Computed values

tetragonal Ag2PdCd (space group P4/mmm) by RPA@r2SCAN (remark: doubtful: the cell and its end members may not have kept one structure) → Ag3Cd–Pd3Cd mixing energy (Pm-3m endmembers as reference) -77.44 meV per atom
MgMnRhPt, (110) film, about 9 Å thick, with Cd for the outermost Mg by r2SCAN meta-GGA → density of states within about 0.2 eV of the Fermi energy 0.513 states/eV per atom, spin polarization P close to the Fermi level 1.87 %, maximum local spin moment 4.213 μB
tetragonal NbV2Mo (space group P4/mmm), v_Mo[0] defect, 32 atoms/cell by DFT (PBEsol) → density of states within about 0.4 eV of the Fermi energy 1.258 states/eV per atom
triclinic Pd8SnAs2 (space group P-1), (100) slab, slab thickness = 4.5 Å by BEEF-vdW → computed energy gap 0.00 eV
orthorhombic Ti8In2N4SeS (space group Imm2) by PET-OMAD-S (machine-learned potential) → formation enthalpy -1.45 eV atom⁻¹
Pu2O2S (space group P-3m1), neutral Pu vacancy, 30-atom cell by DFT (PBEsol) → computed energy gap between occupied and unoccupied states 0.000 eV
monoclinic Hf2CuGe (space group P2_1/m) by r2SCAN+D3(BJ)-ATM → mean atomic volume 17.5 Å³/atom
TiCoAl4, (010)-cut slab, thickness t ≈ 10 Å (ordered-cell indices), Pt substitution at the outermost Al sites by MVS → WF 4.41 eV
tetragonal HfCuSiAs (space group P4/nmm), (100) slab, slab thickness = 3.6 Å by DFT (PBEsol) → density of states within about 0.2 eV of the Fermi energy 0.506 states/eV per atom
orthorhombic MoWSi6C8 (space group Amm2) by GAM (remark: doubtful: the cells may be in different spin or electronic states, so their differences needn't come from the stated change) → formation enthalpy 0.52 eV atom⁻¹
In3GaS4 (space group Pm), neutral In vacancy (site 1 of 3), 32-atom cell by TASK → net μ_spin per cell 1 μB, maximum local spin moment 0.412 μB
trigonal MgHgBeS3 (space group P3m1), (11-20) slab, slab thickness = 5.8 Å by MACE-MPA-0 (machine-learned potential) → surface energy 0.27 J/m^2
trigonal Zr6IrSb2 (space group P31m) by HSE06 hybrid DFT → density of states within about 0.4 eV of the Fermi energy 0.555 states/eV per atom
trigonal Cd5ZnSe6 (space group P31m), (10-10) slab, slab thickness = 12.8 Å by HSE06 hybrid DFT → conduction band minimum below the vacuum level 4.08 eV
trigonal In2Al4P5As (space group P3m1) by HSE06 hybrid DFT → computed widest DOS gap near the Fermi level E_F 2.103 eV, computed energy gap between occupied and unoccupied states 2.103 eV
trigonal Co3PdNi2 (space group P3m1) by HSE06 hybrid DFT → maximum local spin moment 2.185 μB
tetragonal Y3Sc4InN8 (space group P-4m2), V_Sc[0] defect (site 1 of 3), 32 atoms/cell by DFT-LDA (remark: doubtful: the moment doesn't fit the electron count, so bands are partly filled on this k-mesh) → net μ_spin per cell 0.518 μB, maximum local spin moment 0.047 μB
orthorhombic CaMg2Pt (space group Pnma), Ca_Pt[0] defect, 32-atom supercell, elemental reference states by LAK (remark: doubtful: it includes the strain energy of another functional's geometry) → energy of formation 4.72 eV
Nb4Ir5Zn (space group P4/mmm), (101) surface, 8.5 Å film by DFT (PBEsol) → density of states within about 0.2 eV of the Fermi energy 0.975 states/eV per atom
rhombohedral ZnIn2SnO6 (space group R3), Bi_Sn defect, 1-in-7 replacement by DD-r2SCANH → computed widest DOS gap near the Fermi level E_F 1.488 eV, maximum local spin moment 0.141 μB
cubic UNi4In (space group F-43m), Cd_In defect, 1-in-4 replacement by PET-OMat-S (machine-learned potential) → substitutional energy 0.14 eV
orthorhombic BaInSb (space group Pnma), (100) slab, slab thickness = 8.2 Å by HSEsol → computed energy gap 0.00 eV
trigonal Ta5Nb3C2N2 (space group P3m1), V_N[0] defect (next to 6 Ta), 48-atom supercell, elemental reference states by HSE06 hybrid DFT (remark: doubtful: it includes the strain energy of another functional's geometry) → energy of formation 3.30 eV
orthorhombic antimony selenide iodide (space group Pnma) by MACE-MPA-0+D3(BJ) (machine-learned potential) → formation enthalpy -0.51 eV atom⁻¹ [experiment: formation enthalpy = -77.31 kJ/mol, or -0.2671 eV/atom (powder, 298 K, electromotive force)]